Task: estimate the N12 result for K₂CsAt₃ (#164).
Answer: volume 53.4 Å³/atom

Q: What does LDA give for SrCr2Sb2 (P-3m1)?
A: The energy of formation is 0.14 eV/atom.

Task: estimate the r²SCAN result for ordered Ge₀.₂₅Si₀.₇₅ (#148) ((0001) in-plane biaxial strain of +1%, no out-of-plane cell relaxation).
Answer: mean distance to the nearest neighbour 2.351 Å, shortest distance from Si to its first shell of neighbours 2.323 Å and longest distance from Si to its first shell of neighbours 2.468 Å

Task: estimate the PBEsol result for ordered Ca₂NCl₀.₅I₀.₅ (#166) (ε_biax = +2.4% in the (112̄0) plane).
Answer: lowest optical phonon at the zone centre (negative if imaginary) 55.95 cm⁻¹

Task: estimate the rev-vdW-DF2 result for ordered Rb₀.₂₅K₀.₅Na₀.₂₅I (#10).
Answer: mean electron mass 0.30 m_e

Q: What does GLLB-SC give for Cd2Ge2P3As (C2)?
A: The hole mass (harmonic mean over directions) is 0.154 m_e.

Task: estimate the LDA result for ZrPt2S5Se (Cm) (remark: doubtful: the gap is so narrow that the bands may be crossed or inverted).
Answer: calculated smallest direct gap 0.413 eV

Experiment gives InTlTe2 (I4/mcm) a volume of 32.28 Å³/atom (diffraction).
Q: What does PET-OMat-S (machine-learned potential) give for InTlTe₂ (#119)?
A: The volume is 36.5 Å³/atom.

Q: What does HSE06 give for Hf2GeTiO8 (Cmmm)?
A: The density is 7.556 g/cm³, the mean distance to the nearest neighbour is 1.942 Å, the lattice constant a is 6.526 Å, the lattice constant b is 6.625 Å, the lattice constant c is 6.155 Å and the mean distance from the Ge site to its 6 nearest neighbours is 1.920 Å.

Q: What does HSE06 give for Sn₂HfGeO₈ (#65)?
A: The calculated smallest direct gap is 3.659 eV.

Q: What does SG4 give for MgZrIrTl (F-43m)?
A: The elastic constant C44 is 83.04 GPa and the Poisson's ratio (Hill average) is 0.376.

Task: estimate the r²SCAN result for Al₂GaBSb₄ (#25).
Answer: volume 26.3 Å³/atom

Experiment gives RuGe (P213) a band gap of 0.15 eV (B20 cubic, ceramic, electrical resistivity).
Q: What does evGW@r2SCAN give for FeSi-type RuGe (remark: doubtful)?
A: The calculated band gap is 0.35 eV.

Task: estimate the PBEsol result for PbGe₅ (#115) (remark: metallic, and in good metals electrons carry most of the heat; the lattice part leaves out scattering by electrons, so may be too high).
Answer: lowest optical phonon at the zone centre (negative if imaginary) 24.38 cm⁻¹, mean lattice thermal conductivity at 300 K 7.217 W/(m K), lattice thermal conductivity across the c axis at 300 K 9.064 W/(m K), lattice thermal conductivity along the c axis at 300 K 3.524 W/(m K) and mean lattice thermal conductivity at 300 K with a single isotope of each element 7.525 W/(m K)

Task: estimate the r²SCAN result for Al2PSb (R3m) (+2.4% biaxial strain in the (0001) plane, other dimensions held).
Answer: mean distance to the nearest neighbour 2.483 Å, shortest distance from Sb to its first shell of neighbours 2.631 Å and longest distance from Sb to its first shell of neighbours 2.685 Å

Q: What does HSE06 give for Sr₃GeO (#74)?
A: The energy of formation is -1.47 eV/atom.

Q: What does HSE06 give for RhCuMnHf (#216)?
A: The net moment is 1.20 μB/atom.

Task: estimate the GFN1-xTB (tight binding) result for SnSi7 (Cm).
Answer: lowest optical phonon at the zone centre (negative if imaginary) 56.62 cm⁻¹

Q: What does BEEF-vdW give for ordered Mg₀.₅Hg₀.₅S (#141)?
A: The lowest optical phonon at the zone centre (negative if imaginary) is 41.94 cm⁻¹.

Task: estimate the PBEsol result for ordered Ga₀.₂₅Al₀.₇₅N (#115) (remark: without LO-TO splitting).
Answer: top optical phonon 811 cm-1

Experimentally, unstrained Sb2Se2Te (R3m) has a volume of 28.79 Å³/atom (diffraction).
Q: What does rev-vdW-DF2 give for Sb2Se2Te (R-3m) (-3% uniaxial strain along [0001])?
A: The volume is 28.5 Å³/atom.

Task: estimate the PET-OMat-S (machine-learned potential) result for Cu₂LaGeSi (#107).
Answer: shear modulus (Hill average) 60.75 GPa, Young's modulus (Hill average) 151.4 GPa, elastic constant C11 182.7 GPa, elastic constant C12 44.64 GPa, elastic constant C13 70.47 GPa and elastic constant C33 157.6 GPa

In the lab, IrNb3 (Pm-3n) shows a volume of 16.89 Å³/atom (diffraction).
Q: What does LDA give for A15 IrNb₃?
A: The volume is 16.4 Å³/atom.

Task: estimate the PBEsol result for ordered NbHfGe₀.₅Si₀.₅ (#99).
Answer: bulk modulus 157 GPa